Simulation summary

With MACE-MPA-0 (machine-learned potential), we obtain for ordered Mg0.125Zn0.875O (P3m1, #156) (+3% (0001) biaxial strain, out-of-plane dimension fixed) an energy relative to the unstrained cell of 18.89 meV/atom and a mean in-plane stress, positive in tension of 7.553 GPa.

With r2SCAN, we obtain for TiCo2Pt (P4/mmm, #123) (-0.75% (001) biaxial strain) (remark: doubtful) a volume of 12.8 Å³/atom.

With SOGGA, we obtain for InAlTe3 (P21/m, #11) a transverse speed of sound in a polycrystal of 1.193 km/s and an elastic Debye temperature of 123.2 K.

With HSE12s, we obtain for Cu6Ga2N (Fm-3m, #225) (remark: doubtful) a density of states within about 0.2 eV of the Fermi level of 0.272 states/eV per atom.

With HSE06+D3(BJ), we obtain for ordered GaSe0.25S0.75 (Cm, #8) (remark: without LO-TO splitting) a highest zone-center phonon of 373 cm-1.

Calculations on Cu2Al3 (P-3m1, #164) (sheared by +1.2% between the [11-20] and [0001] axes) with EAM (force field) yield an energy relative to the unstrained cell of 0.645 meV/atom and a shear stress of 1.256 GPa.

Calculations on ZnCd4SSeTe3 (Cm) with PBEsol (remark: doubtful) yield a hole mass (harmonic mean over directions) of 0.137 m_e.

Calculations on Nb3VZn2C2 (P3m1, #156) with r2SCAN yield a density of 7.236 g/cm³, a mean distance to the nearest neighbour of 2.292 Å, a lattice constant a of 3.088 Å, a lattice constant c of 13.46 Å and a mean distance from the Zn site to its 12 nearest neighbours of 2.956 Å.

With PET-OMat-S (machine-learned potential), we obtain for Pb3Sn2SeTe4 (R-3m, #166) (+0.8% (11-20) biaxial strain) a lowest optical phonon at the zone centre (negative if imaginary) of -28.76 cm⁻¹.

Calculations on ordered Cs0.5Rb0.5HSe (Pm, #6) with HSE06 yield an electron effective mass of 0.36 m_e.

With r2SCAN, we obtain for La2PdGa (Amm2, #38) a transverse speed of sound in a polycrystal of 1.226 km/s and an elastic Debye temperature of 138.4 K.

Calculations on Sc2GeS (R-3m, #166) with HSE06 yield a lowest optical phonon at the zone centre (negative if imaginary) of 185.1 cm⁻¹.

Calculations on chalcopyrite ZnSnN2 (I-42d) with HSE06 yield a formation energy of 0.03 eV/atom.

With r2SCAN, we obtain for ordered Hg0.25Zn0.75S0.25Te0.75 (P3m1, #156) (remark: doubtful: the gap is so narrow that the bands may be crossed or inverted) a theoretical band gap of 0.08 eV.

With PBEsol, we obtain for TaRuN (P4/nmm, #129) a density of states within about 0.2 eV of the Fermi level of 0.709 states/eV per atom, a shear modulus (Hill average) of 166.7 GPa, a Young's modulus (Hill average) of 426.0 GPa, an elastic constant C11 of 554.9 GPa, an elastic constant C12 of 279.9 GPa and an elastic constant C13 of 193.8 GPa.

With HISS, we obtain for Ta6ZnGa2Al3 (C2) a density of states within about 0.4 eV of the Fermi level of 0.305 states/eV per atom and an energy of mixing from Ta2ZnAl and Ta2GaAl in the Amm2 structure of -10.60 meV/atom.

With HSE06, we obtain for MoAg (Amm2, #38) a density of states within about 0.2 eV of the Fermi level of 0.454 states/eV per atom.

Calculations on Cd2Zn4S5Se (R3m, #160) with LDA yield a theoretical smallest direct gap of 1.138 eV.

Calculations on NbMoSi (Fmmm, #69) with r2SCAN yield a density of states within about 0.2 eV of the Fermi level of 0.796 states/eV per atom, a Drude plasma energy (mean over directions) of 4.134 eV and a resistivity times mean free path, ρλ (mean over directions) of 11.16 10⁻¹⁶ Ω m².

Calculations on MgZn3Se2Te2 (Pm) with HSE06 yield a theoretical band gap of 1.85 eV.

Calculations on hexagonal-diamond Ge (P63/mmc) (+1.2% biaxial strain in the (11-20) plane) with SevenNet-l3i5 (machine-learned potential) yield a volume of 24.2 Å³/atom. When unstrained Ge (Fd-3m) is measured, the volume is 22.64 Å³/atom (298 K, diffraction).

With HSE03, we obtain for Mo2C (P-3m1, #164) a theoretical band gap of 0.00 eV. Measurements on Mo2C (hexagonal, L'3 type, P63/mmc) find a band gap of 0 eV (a metal, no gap).

Calculations on ordered AlAs0.2Sb0.8 (Imm2, #44) with r2SCAN yield a longest distance from Sb to its first shell of neighbours of 2.680 Å.

Calculations on SrLaPSe (R3m, #160) (-0.8% (0001) biaxial strain) with MS2 yield a theoretical smallest direct gap of 1.431 eV.